First-principles data

compound	symmetry	functional	remark	net magnetization [μB/atom]	experiment
AsEu2H2	P-3m1	r²SCAN	the magnetic order is undecided	2.6	-
F12Li5Mn3	P1	r²SCAN+U	-	0.2	-
Mg2OTe	Pna21	GGA-PBE	-	0.0	-
CaH5La	R3m	r²SCANh	-	0.0	-
N2S3O2·H2O	Cm	r²SCAN+D4	-	0.0	-
Ba2La2CoTe2O12	R-3	r²SCAN+U	-	0.0	saturation moment per atom = 0.1105 μB (powder, in a saturating field, 1.3 K, pulsed-field magnetisation)
CsMgP	P4/nmm	r²SCAN+rVV10	-	0.0	-
potassium digermanate	P1	r²SCAN	-	0.0	-
La3NbSb5	P63/mcm	r²SCAN	-	0.0	-
TiCo2Ni	Cmcm	r²SCAN	-	0.6	-
Cu4FeS5	P2	GGA-PBE	-	0.0	-
AlCoO6Y2	P21/m	GGA-PBE	-	0.0	-